Pr3Tl (Pm-3m): calculated and measured properties

Lattice constant a. In the lab it is 4.926 Å (diffraction). Calculations give 4.721 Å with PBEsol.

Volume. Measurements give 31.44 Å³/atom (diffraction) and 29.88 Å³/atom (diffraction). Calculations give 31.78 Å³/atom with r2SCAN.